compound  space group  case  experimental value  theory  result
hexagonal ordered Hf$_{0.5}$Zr$_{1.5}$PbAs  P$\bar{6}$m2  -  -  DFT-HSE06  computed band gap 0.00 eV
orthorhombic GeSi$_{2}$W$_{2}$Zr  Amm2  -  -  DFT-HSE06  energy of formation 0.07 eV/atom
YAuOSe  Cmme  -  -  r2SCANh  computed smallest direct gap 1.331 eV
Y2SiO5  Pnma  -  Y2SiO5 (C2/c): volume = 13.32 Å³/atom (diffraction)  DFT-PBEsol  volume 14.8 Å³/atom
triclinic SeTeZr  P1  -  -  DFT-r2SCAN  computed band gap 0.00 eV
WMoRuCu  Pmm2  -  -  DFT-r2SCAN  density of states within about 0.2 eV of the Fermi level 0.709 states/eV per atom; mean Fermi velocity 4.169 10⁵ m/s
rhombohedral CoFe$_{4}$Sn$_{2}$  R$\bar{3}$m  -  -  DFT-PBEsol  volume 13.4 Å³/atom
cubic AuCNi$_{3}$  Pm$\bar{3}$m  -  -  DFT-r2SCAN  net moment 0.19 μB/atom
monoclinic BaBiO$_{3}$  C2/m  ε$_{biax}$ = +1.5% in the (001) plane  -  PET-OMAD-S (machine-learned potential)  energy relative to the unstrained cell 3.497 meV/atom; mean in-plane stress, positive in tension 2.273 GPa
monoclinic Ga$_{4}$InN$_{2}$P$_{2}$Sb  Cm  pressurized to 2.5 GPa  -  rSCAN  density of states within about 0.2 eV of the Fermi level 0.104 states/eV per atom
Hf3Fe4In  R-3m  -  -  r2SCAN+rVV10  volume 14.8 Å³/atom
ScGaN2  P3m1  -  -  PET-MAD-S 1.6 (machine-learned potential)  volume 12.9 Å³/atom